DFT results

According to MACE-MPA-0 (machine-learned potential), BaAu5 [No. 191] has a cell volume per atom of 23.0 Å3/atom. Experimentally, it has a volume of 21.23 Å³/atom (diffraction). According to GGA-PBE, Ga3Al2Sb4As [No. 160] has a formation energy of -0.19 eV/atom. At the LDA level, WMoSTe3 [No. 156] (+1.2% biaxial strain in the (0001) plane) shows a calculated bandgap energy of 0.00 eV. According to LDA, L21 Ni2ZnGe has a bulk modulus K of 194 GPa. According to PBE0, Cu2GaAlO4 [No. 164] (+0.5% uniaxial strain along [11-20]) has a calculated bandgap energy of 3.61 eV. When unstrained CuAl0.5Ga0.5O2 (alloy, R-3m) is measured, the band gap is 2.84 eV (optical absorption). According to PET-OMat-S+D3(BJ) (machine-learned potential), cadmium telluride (+1.2% uniaxial strain along [001]) has a lowest Γ-point phonon frequency excluding acoustic modes (imaginary reported as negative) of 138.9 cm⁻¹. According to r²SCAN, Cr4S3Se3 [No. 146] (+1.6% uniaxial strain along [0001], other dimensions held) has a net spin moment of 0.00 μB/atom. At the r²SCAN level, Na2Zn2O3 [No. 96] (+2% biaxial strain in the (100) plane) shows a conduction-band effective mass of 0.29 m₀. At the r²SCAN level, barium iron niobate [No. 123] (P4/mmm order with 67% unlike pairs) shows a net spin moment of 0.50 μB/atom. According to PET-OMAD-S (machine-learned potential), Au4AgIn2Sn [Pmm2] has a cell volume per atom of 19.8 Å3/atom. According to rSCAN, CaTiCd4Sb4 [P2/m] has a calculated bandgap energy of 0.00 eV. According to GGA-PBE, KLiNb2O6 [No. 155] has a formation energy of -2.51 eV/atom. At the PET-OMAD-S (machine-learned potential) level, Au2In [No. 194] shows a cell volume per atom of 18.7 Å3/atom. According to PET-OMat-S (machine-learned potential), Cs2PbGeI6 [No. 123] has an elastic stiffness c44 of 4.73 GPa. At the LDA level, NaTaSO2 [P4/mmm] (-2% biaxial strain in the (110) plane) shows a conduction-band effective mass of 0.24 m₀. At the PBE+D4 level, Ag6GaSb [Pmm2] (-1.5% uniaxial strain along [100]) shows an electronic density of states near the Fermi level (within about 0.2 eV) of 0.293 states/eV per atom. According to GGA-PBE, Y3Ga2AlN6 [No. 8] (remark: doubtful: it includes the strain energy of another functional's geometry) has a formation energy of -0.97 eV/atom. According to r²SCAN, Ni4GePt [No. 187] (on the lattice of Ni4GeSi) has a ⟨d_NN⟩ of 2.325 Å and an average nearest-neighbor distance at the 11-coordinate Pt site of 2.489 Å. At the revTPSS level, Sr2BiNbO6 [Pmm2] (remark: doubtful: it includes the strain energy of another functional's geometry) shows a formation energy of -2.30 eV/atom. At the GGA-PBE level, Zr2NiSi4 [No. 63] shows a formation energy of -0.68 eV/atom. At the PET-OMAD-S (machine-learned potential) level, Cu2TlInSe4 [No. 82] shows a lowest Γ-point phonon frequency excluding acoustic modes (imaginary reported as negative) of 48.91 cm⁻¹. At the GGA-PBEsol level, CoNi3Al4 [No. 123] (at 6 GPa) shows a cell parameter a of 2.816 Å, a c of 11.35 Å, a theoretical density of 6.328 g/cm³, a ⟨d_NN⟩ of 2.441 Å, a shortest Al–neighbor distance in the first coordination shell of 2.432 Å and a first-shell Al bond distance (max.) of 2.455 Å. According to GGA-PBEsol, MgCdZn3S5 [No. 160] has a cell volume per atom of 20.9 Å3/atom. At the r²SCAN level, orthorhombic nickel germanide (+1% biaxial strain in the (001) plane) shows an electronic density of states near the Fermi level (within about 0.2 eV) of 0.269 states/eV per atom. According to GGA-PBEsol, HfZr3O8 [I-42m] has a calculated minimum vertical band gap of 4.106 eV. According to GGA-PBEsol, Mn5O8 [C2/m] (-3.6% uniaxial strain along [010], other dimensions held) has a maximum local spin moment of 3.817 μ_B. Measurements on unstrained Mn5O8 (C2/m) find an ordered moment of 2.4 μB (for Mn, 9 K, neutron powder diffraction). According to GGA-PBEsol, CrGa2O4 [No. 227] (remark: not the ground state) has a maximum local spin moment of 3.458 μ_B. According to r²SCAN, lead fluoride [No. 225] has an arithmetic mean of the Voigt and Reuss shear moduli of 24.58 GPa, a VRH-averaged elastic modulus E of 66.66 GPa, an elastic stiffness c11 of 113.3 GPa, an elastic stiffness c12 of 59.15 GPa and an elastic stiffness c44 of 23.05 GPa. As measured, it has a shear modulus of 22.7 GPa (β), a Young's modulus of 60.6 GPa (β), a C11 of 88.8 GPa (cubic, single crystal, 300 K), a C12 of 46.63 GPa (cubic, single crystal, 298 K) and a C44 of 24.54 GPa (fluorite, single crystal). At the PBE+U level, CuAlO2 [P4mm] shows an electronic density of states near the Fermi level (within about 0.2 eV) of 0.148 states/eV per atom. At the GW (G0W0@PBE) level, Al4SeS3 [Pm] shows a calculated minimum vertical band gap of 2.903 eV. At the GGA-PBE level, In2PSb [No. 156] (on the lattice of In2PAs) shows a calculated bandgap energy of 0.00 eV. According to GGA-PBEsol, TiGeSi2O8 [No. 156] (at 5 GPa) has a calculated bandgap energy of 4.60 eV.